tetragonal MgLa2Y (space group P4mm), +1.6% biaxial strain in the (001) plane
functional: HSE06
remark: without LO-TO splitting
highest optical phonon frequency at Γ: 212 1/cm

orthorhombic Sc2InN3 (space group Immm), +1.6% biaxial strain in the (010) plane
functional: r2SCAN
remark: without LO-TO splitting
highest optical phonon frequency at Γ: 548 1/cm

Mn2CdHgS3Se (space group Pm), on the lattice of Zn2CdHgS3Se
functional: HSE06
remark: without LO-TO splitting
highest optical phonon frequency at Γ: 320 1/cm

rhombohedral InGa2B2Bi5 (space group R3m), on the lattice of InGa2B2Sb5
functional: r2SCAN
remark: without LO-TO splitting
highest optical phonon frequency at Γ: 522 1/cm

rhombohedral Na2TiTeO6 (space group R3), -2.4% biaxial strain in the (0001) plane, other dimensions held
functional: MACE-MPA-0 (machine-learned potential)
remark: without LO-TO splitting
highest optical phonon frequency at Γ: 691 1/cm

tetragonal CsCuC2 (space group P4/mmm), on the lattice of RbCuC2
functional: MACE-MPA-0 (machine-learned potential)
remark: without LO-TO splitting
highest optical phonon frequency at Γ: 1884 1/cm
experiment: unstrained CsCuC2 (P42/mmc): highest zone-centre phonon 1945 cm⁻¹ (powder, Raman)

magnetite (Fe3O4) (space group Fd-3m), -3% uniaxial strain along [001]
functional: PBEsol
remark: doubtful; without LO-TO splitting
highest optical phonon frequency at Γ: 631 1/cm
experiment: unstrained Fe3O4 (cubic inverse spinel, Fd-3m): highest zone-centre phonon 668 cm⁻¹ (single crystal, Raman spectroscopy)

hexagonal YTlSSe (space group P-6m2), -3.6% uniaxial strain along [0001]
functional: PET-MAD-S 1.6 (machine-learned potential)
remark: without LO-TO splitting
highest optical phonon frequency at Γ: 275 1/cm

tetragonal Au2CdSnSe4 (space group I-42m)
functional: r2SCAN
remark: without LO-TO splitting
highest optical phonon frequency at Γ: 212 1/cm

orthorhombic AlSn3Cu2 (space group Fmm2), -1.2% uniaxial strain along [010]
functional: r2SCAN
remark: without LO-TO splitting
highest optical phonon frequency at Γ: 181 1/cm

rhombohedral CsRbHCl (space group R3m), -0.8% biaxial strain in the (0001) plane
functional: HSE06
remark: without LO-TO splitting
highest optical phonon frequency at Γ: 551 1/cm

Li2BeSiTe4 (space group I-4), at 6 GPa
functional: r2SCAN+D3(BJ)-ATM
remark: without LO-TO splitting
highest optical phonon frequency at Γ: 518 1/cm